Relaxed structures from a DFT study of Co on Y's site in YOF (R-3m)

They can include metastable forms and reference structures, such as a clean host or a free molecule. Learned potentials proposed many of the starting structures, and made any amorphous part.

A periodic cell (CoF44O44Y43, charge +3, atomic moments summing to 2.9 μB), relaxed in r2SCAN:
132
Lattice="-1.8981 -1.0959 12.5995 -11.3886 2.1917 -6.2998 3.7962 -10.9587 -6.2998" pbc="T T T"
O -7.751 -8.695 -10.24
O -8.278 -8.388 -8.953
O -7.56 -4.309 -8.635
O -5.827 -7.916 -8.486
Y -3.674 -8.829 -8.003
Y -5.734 -5.469 -7.994
Co -7.036 -9.1 -7.906
F -3.863 -6.655 -7.077
F -1.863 -9.898 -6.994
F -7.666 -6.42 -7.007
F -9.465 -3.236 -6.987
F -7.528 -8.804 -5.914
F -0.017 -8.768 -5.659
F -1.913 -5.537 -5.657
F -3.74 -8.792 -5.609
F -5.655 -5.505 -5.632
F -9.588 -5.437 -5.624
F -7.602 -2.171 -5.589
F -9.641 1.172 -5.502
Y 1.789 -9.803 -4.826
Y -5.67 -9.881 -4.556
Y -7.561 -6.592 -4.64
Y -3.784 -6.593 -4.59
Y -0.001 -6.576 -4.558
Y -5.681 -3.305 -4.565
Y -1.896 -9.878 -4.521
Y -9.47 -3.314 -4.537
Y -7.578 -0.028 -4.545
O -5.697 -7.702 -4.054
O -1.861 -7.693 -4.008
O -7.583 -4.42 -4.038
O -3.78 -4.409 -4.017
O -9.538 -1.105 -3.958
O -5.692 -1.11 -4.002
O 1.907 -7.809 -3.918
O -5.691 -9.87 -2.3
O -7.556 -6.599 -2.319
O -3.775 -6.606 -2.329
O 0.014 -6.545 -2.271
O -9.431 -3.325 -2.268
O -5.677 -3.315 -2.298
O -1.888 -3.285 -2.319
O -7.553 -0.044 -2.288
O -3.773 -0.019 -2.313
O -1.921 -9.89 -2.248
O -11.249 0.21 -2.163
Y -9.436 -7.682 -1.796
Y -5.669 -7.677 -1.769
Y -1.893 -7.667 -1.759
Y -0.014 -4.363 -1.767
Y -1.884 -1.113 -1.797
Y 1.959 -7.477 -1.676
Y -7.547 -4.44 -1.738
Y -3.775 -4.403 -1.747
Y -9.379 -1.19 -1.688
Y -5.64 -1.137 -1.731
F 0.468 -9.039 -1.097
F -7.563 -8.787 -0.682
F -3.795 -8.754 -0.658
F -9.475 -5.536 -0.68
F -5.635 -5.498 -0.68
F -1.921 -5.48 -0.684
F -3.761 -2.203 -0.679
F 0.022 -2.207 -0.676
F -9.365 1.031 -0.654
F -7.525 -2.22 -0.642
F -1.705 -7.749 0.578
F -0.065 -10.898 0.683
F -9.479 -7.761 0.669
F -5.713 -7.672 0.684
F -7.581 -4.475 0.709
F -3.748 -4.355 0.746
F 0.001 -4.389 0.678
F -9.475 -1.115 0.675
F -1.847 -1.076 0.668
F -5.594 -1.07 0.754
Y -7.505 -8.739 1.649
Y -3.77 -8.785 1.713
Y -9.464 -5.487 1.729
Y -5.667 -5.494 1.738
Y -1.869 -5.493 1.749
Y 0.012 -2.293 1.655
Y -11.38 -2.196 1.712
Y -7.579 -2.206 1.743
Y -3.78 -2.216 1.741
Y 0.038 -8.78 1.757
O 1.963 -9.89 2.223
O -1.9 -9.858 2.278
O -5.71 -9.843 2.324
O -3.75 -6.611 2.254
O 0.007 -6.563 2.331
O -9.479 -3.287 2.264
O -5.702 -3.313 2.28
O -11.383 0.028 2.251
O -7.58 -0.014 2.298
O -7.588 -6.677 2.356
O -1.808 -3.258 2.36
O -3.662 0.06 2.411
O -3.772 -8.783 4.003
O 0.046 -8.788 3.972
O -5.699 -5.519 4.004
O -1.907 -5.472 4.023
O -3.844 -2.278 3.974
O -11.396 -2.173 3.964
O -7.605 -2.188 4.026
Y -1.882 -9.865 4.511
Y -11.4 0.011 4.515
Y -3.781 -6.597 4.557
Y 0.012 -6.592 4.573
Y -5.733 -3.349 4.563
Y -1.941 -3.292 4.614
Y -9.491 -3.235 4.554
Y -3.928 -0.159 4.638
Y -7.623 0 4.584
F 0.028 -4.353 5.538
F -0.007 -10.954 5.554
F -1.854 -7.689 5.6
F -7.618 -4.421 5.608
F -3.791 -4.392 5.612
F -5.715 -1.146 5.619
F -2.067 -1.121 5.592
F -9.577 -1.055 5.662
F 0.025 -6.628 7.016
F -5.711 -3.317 6.974
F -1.863 -3.311 6.96
F -7.616 -0.018 6.999
Y -3.804 -4.399 8.005
Y -5.7 -1.113 8.033
Y -1.892 -1.104 7.955
O -3.78 -2.197 8.534
O -1.901 -5.497 8.558
O -1.896 -1.103 10.278

A periodic cell (CoF44O44Y43, charge -3, atomic moments summing to 1.2 μB), relaxed in r2SCAN:
132
Lattice="-1.8981 -1.0959 12.5995 -11.3886 2.1917 -6.2998 3.7962 -10.9587 -6.2998" pbc="T T T"
O -7.53 -8.743 -10.568
O -5.498 -7.572 -8.661
O -7.59 -4.377 -8.619
Y -3.846 -8.773 -8.033
Y -5.716 -5.542 -8.035
F -1.898 -9.886 -6.981
F -9.467 -3.301 -6.973
F -3.752 -6.552 -6.922
F -7.575 -6.39 -6.891
F -9.414 1.052 -5.66
F -0.016 -8.763 -5.619
F -3.76 -8.728 -5.58
F -9.544 -5.484 -5.576
F -5.637 -5.471 -5.569
F -1.871 -5.477 -5.583
F -7.58 -2.204 -5.619
F -7.602 -8.778 -5.446
Y -5.722 -9.855 -4.608
Y -1.914 -9.866 -4.563
Y -7.598 -6.613 -4.604
Y -9.501 -3.283 -4.56
Y -5.69 -3.309 -4.567
Y -7.59 -0.018 -4.578
Y 1.913 -9.937 -4.533
Y -3.78 -6.578 -4.548
Y 0.023 -6.605 -4.535
O -5.671 -7.664 -3.992
O -1.881 -7.67 -3.982
O 1.906 -7.678 -4.012
O -7.597 -4.394 -4.023
O -3.776 -4.383 -3.985
O -9.477 -1.104 -4.028
O -5.673 -1.119 -4.022
O -5.69 -9.869 -2.292
O -1.906 -9.877 -2.291
O 1.857 -9.821 -2.285
O -7.598 -6.585 -2.294
O -3.786 -6.585 -2.269
O 0.014 -6.597 -2.261
O -9.497 -3.284 -2.302
O -5.704 -3.306 -2.3
O -1.888 -3.301 -2.279
O -11.358 -0.071 -2.296
O -7.565 -0.023 -2.328
O -3.795 -0.012 -2.292
Y -7.611 -4.388 -1.756
Y -9.499 -7.671 -1.718
Y -5.697 -7.683 -1.737
Y -1.875 -7.704 -1.722
Y 1.943 -7.731 -1.722
Y -3.794 -4.393 -1.724
Y 0.013 -4.409 -1.712
Y -5.701 -1.105 -1.744
Y -1.892 -1.105 -1.736
Y -9.506 -1.046 -1.741
F -7.581 -8.768 -0.698
F -3.797 -8.783 -0.681
F -0.019 -8.776 -0.663
F -9.503 -5.453 -0.718
F -5.71 -5.489 -0.7
F -1.898 -5.496 -0.678
F -7.597 -2.194 -0.701
F -3.824 -2.222 -0.713
F 0.006 -2.204 -0.694
F -9.308 1.001 -0.602
F -9.49 -7.604 0.638
F -7.607 -4.376 0.646
F -1.96 -1.142 0.604
F -0.055 -10.921 0.736
F -5.68 -7.671 0.679
F -1.914 -7.692 0.696
F -3.822 -4.414 0.664
F 0.005 -4.415 0.676
F -9.511 -1.146 0.707
F -5.718 -1.121 0.662
Y -0.013 -8.777 1.747
Y -9.498 -5.495 1.726
Y -5.71 -5.486 1.737
Y -1.913 -5.5 1.746
Y -11.391 -2.206 1.739
Y -7.597 -2.2 1.717
Y -7.577 -8.77 1.771
Y -3.809 -8.785 1.754
Y -3.767 -2.182 1.757
Y -0.042 -2.159 1.76
O -1.931 -3.37 2.235
O -3.878 -0.001 2.241
O -5.654 -9.908 2.261
O -1.922 -9.87 2.317
O 1.867 -9.857 2.318
O -3.812 -6.591 2.296
O -0.016 -6.579 2.302
O -7.605 -6.537 2.257
O -9.49 -3.298 2.287
O -5.722 -3.313 2.264
O -11.386 -0.035 2.317
O -7.606 -0.011 2.276
Co -0.889 -0.525 3.837
O -3.801 -8.769 4.027
O -0.022 -8.765 4.025
O -5.701 -5.498 4.011
O -1.916 -5.49 4.013
O -3.893 -2.264 3.985
O -11.38 -2.213 4.024
O -7.592 -2.205 3.992
Y -1.901 -3.201 4.525
Y -3.715 -0.068 4.528
Y -7.579 -0.011 4.548
Y -1.913 -9.869 4.583
Y -3.805 -6.576 4.574
Y -0.018 -6.553 4.564
Y -9.485 -3.313 4.554
Y -5.717 -3.321 4.557
Y -11.378 -0.011 4.582
F -0.008 -10.969 5.604
F -1.905 -7.673 5.63
F -7.606 -4.394 5.626
F -3.805 -4.396 5.633
F -0.001 -4.404 5.62
F -9.451 -1.122 5.587
F -5.695 -1.128 5.62
F -2.115 -1.236 5.801
F -0.009 -6.582 6.986
F -1.877 -3.374 7.036
F -5.69 -3.315 6.991
F -7.565 -0.019 6.968
Y -3.771 -4.395 8.04
Y -5.682 -1.103 8.027
Y -1.867 -1.087 8.039
O -1.887 -5.514 8.628
O -3.789 -2.204 8.59
O -1.891 -1.101 10.325

A periodic cell (CoF22O22Y21, charge -1, atomic moments summing to 2.9 μB), relaxed in r2SCAN with forces of up to 0.32 eV/Å left:
66
Lattice="7.5924 -6.5752 0 -7.5924 -2.1917 6.2998 -1.8981 -7.6711 -6.2998" pbc="T T T"
F 0.012 -8.802 -5.614
Y 3.791 -13.166 -4.546
Y 1.886 -9.867 -4.534
Y -1.916 -9.845 -4.53
O -1.92 -7.667 -4.178
O 3.774 -10.989 -3.977
O -0.014 -10.944 -3.961
O 1.862 -7.661 -3.975
O -5.731 -9.871 -2.281
O 1.901 -9.872 -2.282
O 5.666 -9.86 -2.285
O -1.904 -9.752 -2.267
O -3.694 -6.641 -2.275
O -0.003 -13.141 -2.245
O -0.162 -6.665 -2.248
Co -1.899 -7.671 -2.016
Y 3.808 -11.007 -1.703
Y -3.794 -10.907 -1.716
Y -0.025 -10.906 -1.702
Y -5.648 -7.68 -1.699
Y 1.82 -7.692 -1.707
Y 5.655 -7.675 -1.712
Y -0.071 -4.445 -1.688
F -5.703 -12.054 -0.672
F 1.917 -12.062 -0.679
F -1.922 -11.996 -0.693
F -7.607 -8.776 -0.657
F 3.757 -8.793 -0.664
F 1.835 -5.508 -0.687
F -0.046 -2.2 -0.661
F 0.11 -8.857 -0.57
F -3.923 -8.839 -0.605
F -1.931 -5.319 -0.571
F -1.912 -14.182 0.67
F -3.816 -11.001 0.745
F -0.025 -11.03 0.739
F 5.624 -7.69 0.688
F -5.734 -7.642 0.728
F 1.914 -7.638 0.743
F 0.026 -4.377 0.744
F 3.746 -4.385 0.7
F -1.921 -7.662 0.778
F -3.861 -4.376 0.755
Y -3.804 -8.753 1.738
Y -0.048 -8.751 1.74
Y -1.921 -5.496 1.748
Y -1.922 -12.064 1.768
Y -7.631 -8.785 1.76
Y 3.761 -8.772 1.76
Y -5.734 -5.482 1.786
Y 1.892 -5.468 1.794
O -1.925 -9.871 2.315
O 1.85 -9.861 2.323
O -3.833 -6.571 2.333
O -0.003 -6.564 2.326
O 3.798 -6.563 2.341
O -1.913 -3.278 2.321
O -7.622 -6.615 2.355
O -3.833 -8.771 4.038
O -0.04 -8.758 4.042
O -5.739 -5.493 4.05
O -1.914 -5.474 4.036
Y -3.82 -6.571 4.589
Y -0.012 -6.561 4.587
Y -5.737 -3.294 4.588
F -1.928 -7.666 5.642

A periodic cell (CoF44O44Y43, charge -1, atomic moments summing to 2.9 μB), relaxed in r2SCAN:
132
Lattice="-1.8981 -1.0959 12.5995 -11.3886 2.1917 -6.2998 3.7962 -10.9587 -6.2998" pbc="T T T"
O -7.589 -8.769 -10.478
O -5.81 -7.743 -8.584
O -7.587 -4.383 -8.606
Co -7.583 -8.766 -8.345
Y -3.858 -8.781 -8.019
Y -5.735 -5.537 -8.019
F -1.91 -9.872 -6.977
F -3.831 -6.597 -6.999
F -9.47 -3.301 -6.974
F -7.59 -6.432 -6.905
F -7.589 -8.766 -5.553
F -0.003 -8.77 -5.609
F -3.762 -8.739 -5.578
F -9.532 -5.47 -5.577
F -5.652 -5.473 -5.579
F -1.908 -5.488 -5.609
F -7.59 -2.189 -5.6
F -9.444 1.072 -5.634
Y 1.92 -9.879 -4.565
Y -5.709 -9.849 -4.586
Y -7.591 -6.601 -4.584
Y -5.69 -3.297 -4.559
Y -7.587 -0.002 -4.564
Y -1.89 -9.866 -4.548
Y -3.786 -6.577 -4.548
Y 0.01 -6.587 -4.543
Y -9.49 -3.284 -4.549
O -5.678 -7.664 -3.991
O -1.88 -7.672 -3.984
O 1.903 -7.687 -3.996
O -7.594 -4.386 -4.006
O -3.782 -4.381 -3.986
O -9.497 -1.086 -3.997
O -5.684 -1.102 -4.006
O -5.686 -9.864 -2.284
O -1.876 -9.871 -2.278
O 2.011 -9.929 -2.289
O -7.59 -6.576 -2.283
O -3.782 -6.578 -2.276
O 0.023 -6.594 -2.269
O -9.493 -3.267 -2.282
O -5.695 -3.293 -2.288
O -1.885 -3.292 -2.28
O -7.578 -0.007 -2.309
O -3.794 -0.001 -2.285
O -11.384 0.122 -2.289
Y -9.49 -7.669 -1.732
Y -5.691 -7.673 -1.728
Y -1.879 -7.682 -1.717
Y 1.947 -7.728 -1.718
Y -7.598 -4.379 -1.736
Y -3.789 -4.384 -1.722
Y 0.013 -4.401 -1.718
Y -5.693 -1.098 -1.732
Y -1.887 -1.096 -1.735
Y -9.508 -1.034 -1.725
F -7.589 -8.769 -0.683
F -3.786 -8.772 -0.675
F 0.038 -8.792 -0.696
F -9.493 -5.458 -0.693
F -5.689 -5.478 -0.678
F -1.89 -5.483 -0.671
F -7.588 -2.182 -0.678
F -3.805 -2.205 -0.693
F 0.01 -2.193 -0.686
F -9.362 1.022 -0.609
F -0.026 -10.932 0.719
F -5.687 -7.671 0.691
F -1.885 -7.677 0.695
F -9.488 -7.628 0.664
F -7.592 -4.393 0.691
F -3.788 -4.386 0.701
F 0.006 -4.389 0.692
F -9.496 -1.134 0.717
F -5.683 -1.1 0.698
F -1.933 -1.121 0.663
Y -7.608 -8.782 1.734
Y -9.486 -5.487 1.738
Y -5.699 -5.491 1.75
Y -11.385 -2.199 1.747
Y -7.591 -2.192 1.737
Y -3.795 -2.195 1.739
Y 0.005 -2.171 1.737
Y -3.805 -8.769 1.755
Y -0.007 -8.762 1.752
Y -1.897 -5.471 1.757
O -5.705 -9.857 2.309
O -1.913 -9.859 2.313
O 1.884 -9.854 2.305
O -7.589 -6.596 2.308
O -3.792 -6.577 2.304
O -0.009 -6.564 2.313
O -9.484 -3.297 2.302
O -5.697 -3.302 2.294
O -1.884 -3.28 2.305
O -11.382 -0.016 2.304
O -7.587 -0.001 2.295
O -3.779 0.001 2.307
O -3.815 -8.767 4.027
O -0.01 -8.758 4.022
O -5.705 -5.494 4.022
O -1.902 -5.461 4.027
O -11.38 -2.203 4.019
O -7.583 -2.199 4.011
O -3.805 -2.203 3.995
Y -1.914 -9.861 4.579
Y -3.8 -6.571 4.579
Y -0.004 -6.557 4.576
Y -9.481 -3.3 4.573
Y -5.693 -3.301 4.572
Y -1.875 -3.225 4.578
Y -11.379 0 4.568
Y -7.577 -0.001 4.566
Y -3.729 -0.018 4.579
F 0.002 -10.96 5.612
F -1.903 -7.667 5.628
F -7.601 -4.4 5.623
F -3.795 -4.376 5.627
F 0.002 -4.346 5.602
F -9.466 -1.109 5.606
F -5.682 -1.106 5.624
F -2.013 -1.166 5.685
F 0.002 -6.569 6.992
F -5.694 -3.298 6.993
F -1.884 -3.327 7.018
F -7.592 0.002 6.997
Y -3.785 -4.385 8.045
Y -5.687 -1.095 8.039
Y -1.871 -1.082 8.012
O -1.895 -5.5 8.611
O -3.791 -2.193 8.592
O -1.889 -1.095 10.31

A periodic cell (CoF22O22Y21, charge +3, net moment 3 μB), relaxed in HSE06 with forces of up to 0.50 eV/Å left:
66
Lattice="7.5924 -6.5752 0 -7.5924 -2.1917 6.2998 -1.8981 -7.6711 -6.2998" pbc="T T T"
F -0.198 -8.68 -5.418
Y 3.612 -13.048 -4.837
Y -1.93 -9.925 -4.595
Y 1.856 -9.821 -4.51
O 1.862 -7.59 -3.997
O 1.994 -14.153 -3.885
O 3.751 -11.087 -3.896
O -0.041 -10.962 -3.938
O -2.144 -7.513 -3.882
O -2.606 -7.271 -2.598
O 5.697 -9.758 -2.36
O -0.051 -13.201 -2.269
O 1.915 -9.801 -2.272
O -1.751 -9.618 -2.178
O -0.16 -6.825 -2.165
Y 5.702 -7.614 -1.804
Y 0.099 -11.035 -1.72
Y -3.893 -10.945 -1.677
Y 3.857 -10.761 -1.678
Y -5.841 -7.816 -1.668
Y 1.985 -7.645 -1.722
Y -0.076 -4.354 -1.684
Co -1.343 -8.006 -1.562
F 2.275 -12.263 -1.121
F -1.94 -11.948 -0.775
F 1.794 -5.508 -0.778
F 3.832 -8.708 -0.682
F -1.973 -5.232 -0.656
F -0.013 -2.214 -0.669
F -5.798 -11.961 -0.612
F 0.117 -8.854 -0.578
F -7.605 -8.822 -0.641
F -4.037 -8.843 -0.641
F -1.884 -7.662 0.377
F -1.937 -14.24 0.641
F 0.121 -11.207 0.592
F 3.675 -4.356 0.636
F -5.829 -7.554 0.687
F 5.743 -7.599 0.669
F -3.901 -4.305 0.731
F 0.017 -4.348 0.736
F -3.823 -11.059 0.781
F 1.978 -7.594 0.751
Y -1.901 -12.066 1.728
Y -3.783 -8.759 1.675
Y -7.566 -8.711 1.702
Y -1.945 -5.441 1.709
Y 0.009 -8.72 1.764
Y 3.781 -8.746 1.772
Y -5.709 -5.474 1.8
Y 1.857 -5.476 1.779
O -1.86 -9.83 2.196
O -3.793 -6.586 2.238
O 1.837 -9.847 2.305
O -0.076 -6.545 2.274
O -7.639 -6.659 2.411
O -1.867 -3.23 2.361
O -3.781 -8.751 3.959
O -0.031 -8.71 4.02
O -5.737 -5.475 3.995
O -1.992 -5.428 4.005
O -3.881 -2.242 3.968
Y -3.858 -6.556 4.495
Y -0.087 -6.516 4.529
Y -5.765 -3.301 4.546
F -1.98 -7.609 5.553

A periodic cell (CoF22O22Y21, charge +2), relaxed in HSE06 with forces of up to 0.17 eV/Å left:
66
Lattice="7.5924 -6.5752 0 -7.5924 -2.1917 6.2998 -1.8981 -7.6711 -6.2998" pbc="T T T"
F -0.023 -8.801 -5.598
Y 3.708 -13.117 -4.703
Y -1.897 -9.937 -4.667
Y 1.878 -9.852 -4.511
O -1.914 -7.625 -4.168
O 1.99 -14.173 -3.89
O 3.774 -11.087 -3.936
O -0.062 -10.912 -3.85
O 1.836 -7.624 -3.943
Co -1.9 -7.652 -2.43
O 1.996 -9.876 -2.304
O 5.69 -9.805 -2.342
O -1.896 -9.301 -2.34
O -0.443 -6.856 -2.324
O -3.347 -6.825 -2.305
O 0.034 -13.18 -2.212
Y 5.7 -7.629 -1.78
Y -3.93 -10.994 -1.683
Y 3.901 -10.917 -1.692
Y -5.693 -7.774 -1.68
Y 1.963 -7.751 -1.684
Y -0.055 -4.321 -1.684
Y 0.167 -10.984 -1.645
F 1.697 -5.597 -0.954
F 2.115 -12.137 -0.868
F -1.914 -11.765 -0.933
F -5.716 -12.031 -0.671
F -7.562 -8.802 -0.674
F 3.804 -8.806 -0.684
F -0.047 -2.192 -0.692
F -4.028 -8.957 -0.57
F -1.868 -5.201 -0.568
F 0.273 -8.939 -0.544
F -1.878 -14.124 0.595
F 0.033 -11.238 0.671
F 5.673 -7.677 0.681
F -5.747 -7.591 0.693
F 2.035 -7.535 0.745
F 3.647 -4.396 0.671
F 0.15 -4.346 0.71
F -3.806 -11.1 0.8
F -1.913 -7.636 0.8
F -3.834 -4.353 0.786
Y -7.514 -8.73 1.615
Y -3.748 -8.754 1.725
Y -0.035 -8.696 1.719
Y -1.929 -5.515 1.747
Y -1.893 -12.07 1.76
Y 3.792 -8.765 1.758
Y -5.704 -5.476 1.808
Y 1.9 -5.465 1.862
O -1.861 -9.879 2.257
O 1.838 -9.837 2.271
O -3.84 -6.587 2.324
O 0.011 -6.52 2.319
O -7.595 -6.7 2.422
O -1.812 -3.263 2.377
O -3.779 -8.802 4.013
O -0.029 -8.709 4.023
O -1.964 -5.494 4.032
O -5.735 -5.439 4.03
O -3.863 -2.224 3.96
Y -3.858 -6.595 4.538
Y -0.036 -6.529 4.542
Y -5.751 -3.271 4.521
F -1.943 -7.642 5.64

A periodic cell (CoF22O22Y21, charge +1, net moment 5 μB), relaxed in HSE06:
66
Lattice="7.5924 -6.5752 0 -7.5924 -2.1917 6.2998 -1.8981 -7.6711 -6.2998" pbc="T T T"
F 0.016 -8.817 -5.62
Y 3.739 -13.132 -4.676
Y -1.894 -9.918 -4.65
Y 1.891 -9.856 -4.531
O -1.904 -7.641 -4.253
O 3.78 -11.074 -3.952
O 1.849 -7.626 -3.967
O 1.976 -14.178 -3.925
O -0.048 -10.922 -3.902
Co -1.894 -7.667 -2.39
O 1.961 -9.87 -2.324
O 5.687 -9.833 -2.333
O -1.891 -9.448 -2.291
O -3.45 -6.782 -2.256
O -0.33 -6.801 -2.27
O 0.034 -13.158 -2.236
Y 5.688 -7.652 -1.765
Y 3.872 -10.959 -1.709
Y -3.864 -10.944 -1.716
Y 0.088 -10.934 -1.682
Y -5.655 -7.728 -1.701
Y 1.908 -7.728 -1.707
Y -0.059 -4.386 -1.697
F -1.918 -11.848 -0.862
F 2.049 -12.09 -0.816
F 1.763 -5.56 -0.846
F -5.682 -12.023 -0.7
F -7.558 -8.792 -0.674
F 3.775 -8.816 -0.699
F -0.042 -2.203 -0.684
F -4.03 -8.944 -0.551
F -1.887 -5.217 -0.56
F 0.262 -8.928 -0.531
F -1.875 -14.123 0.603
F 0.014 -11.183 0.688
F 5.641 -7.694 0.666
F -5.75 -7.587 0.697
F 0.111 -4.356 0.721
F 3.689 -4.377 0.672
F -3.796 -11.08 0.799
F -1.909 -7.646 0.814
F 2.01 -7.566 0.753
F -3.841 -4.359 0.786
Y -7.532 -8.74 1.635
Y -3.756 -8.754 1.736
Y 3.785 -8.766 1.747
Y -0.031 -8.714 1.733
Y -1.919 -5.509 1.747
Y -1.895 -12.069 1.76
Y -5.712 -5.476 1.797
Y 1.905 -5.466 1.828
O -1.872 -9.879 2.278
O 1.845 -9.845 2.287
O -3.835 -6.58 2.325
O 0.018 -6.534 2.318
O -1.828 -3.264 2.348
O -7.598 -6.682 2.398
O -3.791 -8.791 4.02
O -0.026 -8.725 4.032
O -5.734 -5.458 4.031
O -1.935 -5.483 4.02
O -3.841 -2.202 3.955
Y -3.836 -6.578 4.545
Y -0.015 -6.533 4.546
Y -5.731 -3.277 4.533
F -1.93 -7.646 5.645

A periodic cell (CoF22O22Y21, net moment 4 μB), relaxed in HSE06 with forces of up to 0.15 eV/Å left:
66
Lattice="7.5924 -6.5752 0 -7.5924 -2.1917 6.2998 -1.8981 -7.6711 -6.2998" pbc="T T T"
F 0.039 -8.824 -5.639
Y 3.778 -13.153 -4.609
Y -1.895 -9.885 -4.623
Y 1.899 -9.86 -4.542
O -1.89 -7.656 -4.235
O 1.944 -14.2 -3.957
O 3.783 -11.037 -3.979
O 1.859 -7.635 -3.973
O -0.036 -10.928 -3.928
O 0.03 -13.141 -2.252
O 1.942 -9.879 -2.327
O 5.682 -9.846 -2.328
O -1.91 -9.553 -2.305
Co -1.843 -7.693 -2.284
O -3.562 -6.721 -2.301
O -0.264 -6.742 -2.282
Y 3.86 -11.011 -1.729
Y -3.824 -10.913 -1.733
Y 0.041 -10.91 -1.704
Y -5.616 -7.695 -1.722
Y 1.885 -7.725 -1.717
Y 5.681 -7.664 -1.748
Y -0.062 -4.408 -1.704
F 1.997 -12.066 -0.767
F -1.915 -11.897 -0.811
F 1.794 -5.544 -0.811
F -5.662 -12.027 -0.711
F -7.565 -8.787 -0.678
F 3.766 -8.814 -0.701
F -0.039 -2.203 -0.689
F -4.005 -8.914 -0.559
F 0.217 -8.9 -0.553
F -1.894 -5.245 -0.564
F -1.87 -14.131 0.619
F 0.001 -11.12 0.705
F 5.633 -7.699 0.665
F -5.738 -7.597 0.706
F 1.978 -7.59 0.739
F 0.094 -4.366 0.721
F 3.702 -4.372 0.672
F -3.791 -11.047 0.782
F -1.908 -7.653 0.804
F -3.843 -4.37 0.777
Y -7.565 -8.754 1.664
Y -3.771 -8.753 1.735
Y 3.782 -8.768 1.74
Y -0.03 -8.731 1.733
Y -1.911 -5.501 1.742
Y -1.9 -12.064 1.759
Y -5.713 -5.476 1.786
Y 1.907 -5.467 1.807
O -1.885 -9.872 2.293
O 1.852 -9.848 2.295
O -3.825 -6.576 2.329
O 0.02 -6.549 2.318
O -1.849 -3.273 2.327
O -7.595 -6.653 2.378
O -3.8 -8.784 4.022
O -0.023 -8.739 4.028
O -5.724 -5.467 4.031
O -1.908 -5.477 4.013
O -3.824 -2.196 3.957
Y -5.716 -3.276 4.544
Y -3.812 -6.569 4.558
Y 0 -6.546 4.557
F -1.918 -7.651 5.642

A periodic cell (CoF22O22Y21, charge -1, net moment 3 μB), relaxed in HSE06:
66
Lattice="7.5924 -6.5752 0 -7.5924 -2.1917 6.2998 -1.8981 -7.6711 -6.2998" pbc="T T T"
F 0.048 -8.817 -5.638
Y 3.81 -13.169 -4.558
Y -1.895 -9.848 -4.564
Y 1.912 -9.867 -4.55
O -1.896 -7.663 -4.218
O 3.799 -11.007 -3.988
O -0.004 -10.942 -3.974
O 1.89 -7.661 -4.003
O 0.015 -13.14 -2.272
O -5.715 -9.868 -2.33
O 1.918 -9.871 -2.325
O 5.684 -9.854 -2.316
O -1.894 -9.721 -2.309
O -3.676 -6.653 -2.287
O -0.109 -6.659 -2.294
Co -1.894 -7.672 -2.087
Y -3.776 -10.905 -1.751
Y 3.827 -11.011 -1.735
Y -0.009 -10.898 -1.733
Y -5.633 -7.674 -1.727
Y 1.854 -7.69 -1.741
Y 5.678 -7.671 -1.744
Y -0.044 -4.443 -1.72
F -1.909 -11.973 -0.751
F -5.665 -12.041 -0.713
F 1.945 -12.049 -0.719
F -7.58 -8.783 -0.683
F 3.767 -8.804 -0.701
F 1.858 -5.503 -0.73
F -0.028 -2.191 -0.689
F -3.959 -8.875 -0.594
F 0.166 -8.864 -0.585
F -1.901 -5.3 -0.596
F -1.878 -14.157 0.641
F -0.011 -11.054 0.711
F -3.783 -11.024 0.742
F 5.627 -7.699 0.662
F -5.732 -7.619 0.711
F 1.951 -7.619 0.727
F -3.841 -4.374 0.749
F 0.06 -4.371 0.72
F 3.757 -4.377 0.676
F -1.904 -7.66 0.763
Y -7.599 -8.775 1.74
Y -3.784 -8.753 1.728
Y 3.78 -8.766 1.74
Y -0.028 -8.743 1.724
Y -1.899 -5.492 1.732
Y -1.901 -12.061 1.754
Y -5.718 -5.483 1.769
Y 1.912 -5.466 1.78
O -1.897 -9.865 2.296
O 1.86 -9.858 2.297
O -7.604 -6.608 2.347
O -3.813 -6.568 2.315
O 0.018 -6.561 2.306
O 3.822 -6.553 2.326
O -1.885 -3.278 2.301
O -3.8 -8.769 4.014
O -0.02 -8.75 4.016
O -5.71 -5.477 4.022
O -1.895 -5.479 4.004
Y -3.798 -6.57 4.557
Y 0.007 -6.556 4.557
Y -5.713 -3.283 4.551
F -1.902 -7.659 5.633

A periodic cell (CoF22O22Y21, charge -2, net moment 2 μB), relaxed in HSE06:
66
Lattice="7.5924 -6.5752 0 -7.5924 -2.1917 6.2998 -1.8981 -7.6711 -6.2998" pbc="T T T"
F 0.061 -8.818 -5.649
Y -1.872 -9.85 -4.564
Y 1.924 -9.864 -4.555
Y 3.786 -13.151 -4.513
O -1.923 -7.651 -4.264
O 0.041 -10.977 -4.007
O 3.826 -10.945 -4.024
O 1.938 -7.675 -4.033
O 0.017 -13.15 -2.278
O -5.713 -9.889 -2.329
O -1.877 -9.901 -2.326
O 1.938 -9.879 -2.322
O 5.701 -9.845 -2.308
Co -1.235 -8.051 -2.333
O 0.058 -6.58 -2.301
O -3.976 -6.48 -2.35
Y -3.774 -10.912 -1.753
Y 0.024 -10.929 -1.752
Y 1.893 -7.701 -1.759
Y 3.818 -11.009 -1.739
Y -5.647 -7.669 -1.736
Y 5.681 -7.67 -1.737
Y -0.04 -4.432 -1.719
F -5.665 -12.061 -0.711
F -1.891 -12.021 -0.731
F -7.59 -8.795 -0.682
F 3.773 -8.78 -0.7
F 1.909 -5.482 -0.688
F -0.012 -2.186 -0.683
F 1.863 -12.01 -0.627
F -3.972 -8.863 -0.609
F 0.162 -8.88 -0.551
F -1.899 -5.284 -0.592
F -1.87 -14.164 0.641
F -3.761 -11.002 0.695
F -0.04 -11.017 0.747
F 5.628 -7.708 0.652
F -5.737 -7.625 0.719
F 1.923 -7.643 0.709
F -3.847 -4.373 0.741
F 0.062 -4.373 0.719
F 3.802 -4.385 0.684
F -1.898 -7.653 0.868
Y -1.895 -12.057 1.749
Y -7.592 -8.79 1.742
Y 3.783 -8.779 1.734
Y -3.772 -8.745 1.707
Y -0.035 -8.744 1.736
Y -1.899 -5.491 1.723
Y -5.732 -5.48 1.767
Y 1.92 -5.485 1.764
O -1.907 -9.868 2.31
O 1.859 -9.862 2.302
O -7.609 -6.602 2.335
O -3.828 -6.554 2.315
O 0.027 -6.555 2.314
O 3.784 -6.612 2.286
O -1.89 -3.279 2.284
O -3.793 -8.759 4.005
O -0.015 -8.755 4.018
O -5.713 -5.477 4.029
O -1.893 -5.479 3.998
Y -3.797 -6.57 4.554
Y 0.007 -6.555 4.566
Y -5.705 -3.285 4.55
F -1.898 -7.659 5.608
